Simulation summary

According to HLE17, Cu2BiScSe4 in Fmm2 has a calculated band-gap energy of 1.2 eV.
At the revTPSS level, C8H18N2Te4 in C2/m, no. 12 (+1.5% isotropic strain within the (100) plane) shows a calculated band-gap energy of 0.8 eV.
At the evGW@r2SCAN level, Cu2HPSe4 in P1, no. 1 shows a calculated band-gap energy of 1.1 eV.
According to HSE06, Ba2ScBiN6 in P4/mmm, no. 123 has a calculated band-gap energy of 0.0 eV.
According to PBEsol, LaAg3Sb2 in P-3m1, no. 164 has a calculated band-gap energy of 0.0 eV.
According to GFN1-xTB (tight binding), ZrWS3Se in Pm, no. 6 (+4.5% [001] uniaxial strain) (remark: doubtful: it relaxed to a cell whose proportions differ from the given one's by over 8%) has a calculated band-gap energy of 0.0 eV.
According to HSE03+SOC, NiAgCu2Al6 in P3m1 has a calculated band-gap energy of 0.0 eV.
According to r2SCAN+D3(BJ), Sn2H7N3O2 in P-1, no. 2 has a calculated band-gap energy of 3.1 eV.
According to HSE12s, Cu2ZnGeTe3Se in P1, no. 1 (ordered, space group P1, 42% unlike pairs) has a calculated band-gap energy of 0.4 eV.
At the r2SCAN level, ZrAl3-type Pd3In (-1.5% isotropic strain within the (110) plane) shows a calculated band-gap energy of 0.0 eV.
According to HSE06, CoIn2 in Fddd, no. 70 has a calculated band-gap energy of 0.0 eV.
According to HSE06+D3(BJ), TiPt2S5Se in P3m1, no. 156 (-1% isotropic strain within the (0001) plane) has a calculated band-gap energy of 0.5 eV.
At the GW (G₀W₀@r2SCAN) level, MgZn2O3 in P3m1, no. 156 (+2.4% [11-20] uniaxial strain, lateral dimensions fixed) shows a calculated band-gap energy of 2.9 eV. Experiment gives MgZn2O3 (alloy, P63mc) a band gap of 3.99 eV (film, optical transmission).
At the vdW-DF-cx level, In7P5As2 in I-4m2, no. 119 (+4.5% (100) biaxial strain, out-of-plane dimension fixed) shows a calculated band-gap energy of 0.0 eV.
According to r2SCAN, In2AlSb3 in I4/mmm, no. 139 (-1.5% [110] uniaxial strain) has a calculated band-gap energy of 0.0 eV.
At the DD-r2SCANH level, BaMoSe4 in I41/a, no. 88 shows a calculated band-gap energy of 1.4 eV.